How well do first-principles methods describe K5SnBi3 (P21/c)?

Volume: calculated: r²SCAN+rVV10 39.71 Å³/atom | expt.: 40.47 Å³/atom (diffraction)